First-principles data

HISS run on K2Na2SSe (space group No. 99), neutral interstitial hydrogen, 24 atoms per supercell finished: calculated widest gap near the Fermi level = 2.146 eV, calculated gap between filled and empty levels = 2.146 eV, net spin moment of the cell = 1 μB, largest spin moment on one atom = 0.380 μB
rev-vdW-DF2 run on Hf5S6Se4 (space group No. 12), substitutional antimony impurity at the selenium site (site 1 of 2), 1-in-12 replacement finished: calculated widest gap near the Fermi level = 0.240 eV, calculated gap between filled and empty levels = 0.000 eV; vs experiment: undoped HfS1.2Se0.8 (alloy, CdI2-type layered hexagonal, P-3m1): band gap 1.66 eV (300 K, optical absorption)
HSE06 hybrid DFT run on InAl3P4 (space group No. 160), substitutional thallium impurity at the indium site, 1-in-4 replacement finished: calculated widest gap near the Fermi level = 1.723 eV, calculated gap between filled and empty levels = 1.723 eV
DFT (PBEsol) run on Cs2TeCl4I2 (space group No. 139), neutral vacancy on the chlorine sublattice, 36 atoms per supercell (remark: doubtful) finished: calculated widest gap near the Fermi level = 0.691 eV
HSEsol run on Hg2PCl2 (space group No. 12), substitutional copper impurity at the mercury site (next to 1 Cl and 1 P), 1-in-12 replacement (remark: doubtful) finished: calculated widest gap near the Fermi level = 1.470 eV
GW (G₀W₀@r2SCAN) run on Zr2TiGeO8 (space group No. 21), substitutional hafnium impurity at the titanium site, 1-in-4 replacement finished: calculated widest gap near the Fermi level = 4.962 eV, calculated gap between filled and empty levels = 4.962 eV
DD-RSH-CAM run on In4Al3P2As5 (space group No. 1) finished: calculated widest gap near the Fermi level = 1.437 eV, calculated gap between filled and empty levels = 1.437 eV
HSE06 hybrid DFT run on K3CrH6 (space group No. 225), neutral vacancy on the potassium sublattice (6-fold site), 40 atoms per supercell (remark: doubtful) finished: calculated widest gap near the Fermi level = 1.378 eV